Simulation summary

r²SCAN+U gives Cl9Tl3W2 (#160) a volume of 27 Å³ per atom.
DFT (r2SCAN) predicts that B4NbV (#71) has a volume of 9 Å³ per atom.
r²SCAN+rVV10 gives AgNaTe (#216) a volume of 27 Å³ per atom.
In experiments on V6C5 (P3112), the volume is 9.79 Å³/atom (diffraction). DFT (PBE) gives monoclinic V6C5 (C2/m) a volume of 10 Å³ per atom.
DFT (r2SCAN) predicts that AgCuF6K2 (#123) has a volume of 15 Å³ per atom.
r²SCAN+rVV10 predicts that TlYBr4 (P2/c) has a volume of 35 Å³ per atom.
DFT (r2SCAN) predicts that O13Pb3Ta4 (#160) has a volume of 15 Å³ per atom.
DFT (PBE) gives Cs3Bi (P63/mmc) a volume of 61 Å³ per atom.
DFT (r2SCAN) predicts that YBC (Cmcm) has a volume of 13 Å³ per atom.
DFT (r2SCAN) gives BiIrLaO6 (#7) a volume of 14 Å³ per atom.
When BiO2 (P21/m) is measured, the volume is 23.80 Å³/atom (298 K, diffraction). r²SCAN+D4 gives BiO2 (#13) a volume of 14 Å³ per atom.
DFT (r2SCAN) predicts that Bi4La4Pd5 (#215) has a volume of 26 Å³ per atom.
r²SCAN+rVV10 predicts that Ba3Pb4Se2Te5 (#160) has a volume of 36 Å³ per atom.
Experimentally, InS (Pnnm) has a volume of 23.29 Å³/atom (diffraction). DFT (PBE) predicts that InS (Pnnm) has a volume of 26 Å³ per atom.
DFT (r2SCAN) predicts that Li2Fe3Ni9Si4P3 (P-6) has a volume of 12 Å³ per atom.
DFT (PBEsol) predicts that Na3RhF6 (P21/c) has a volume of 13 Å³ per atom.
r²SCAN+rVV10 predicts that As2CuMn2Rb (#139) has a volume of 23 Å³ per atom.
When Cl9Cs3Sb2 (P321) is measured, the volume is 33.68 Å³/atom (diffraction). DFT (r2SCAN) predicts that alpha-Cl9Cs3Sb2 (#164) has a volume of 34 Å³ per atom.
DFT (PBE) gives CoO2Rb (#166) a volume of 12 Å³ per atom.
DFT (r2SCAN) gives LiMg2In (Fm-3m) a volume of 21 Å³ per atom.
DFT (PBE) gives AsCaIn2P (#164) a volume of 26 Å³ per atom.
DFT (r2SCAN) predicts that KErBr4 (P2/c) has a volume of 37 Å³ per atom.
DFT (r2SCAN) gives Ca3PtTl (#26) a volume of 28 Å³ per atom.
DFT (r2SCAN) gives Ge2LiN3 (#44) a volume of 11 Å³ per atom.
DFT (PBE) predicts that K6Te5 (#160) has a volume of 45 Å³ per atom.
Experimentally, Ge2Lu2O7 (P41212) has a volume of 12.57 Å³/atom (diffraction). DFT (r2SCAN) gives tetragonal Ge2Lu2O7 a volume of 13 Å³ per atom.
DFT (PBE) predicts that O3Pd2 (#65) has a volume of 12 Å³ per atom.
DFT (r2SCAN) gives NaO5SiV (#9) a volume of 11 Å³ per atom.
r²SCAN+rVV10 gives Br6LiRb2Rh (#58) a volume of 29 Å³ per atom.
DFT (r2SCAN) gives Sr2CoH5 (I4mm) a volume of 13 Å³ per atom.
DFT (r2SCAN) predicts that RhPtSi (Pnma) has a volume of 14 Å³ per atom.
When Ca3Cu2P4Zn2 (P-3m1) is measured, the volume is 18.71 Å³/atom (diffraction). DFT (PBE) predicts that Ca3Cu2P4Zn2 (#164) has a volume of 19 Å³ per atom.